cubic BAs (space group F-43m) by r2SCAN+U+rVV10 → computed smallest direct gap 3.44 eV [experiment: smallest direct gap = 4.12 eV (zinc blende, 300 K, spectroscopic ellipsometry)]
Pt8Si2B(40-1) surface (space group C2/m) by r²SCAN → surface energy 1.7 J m-2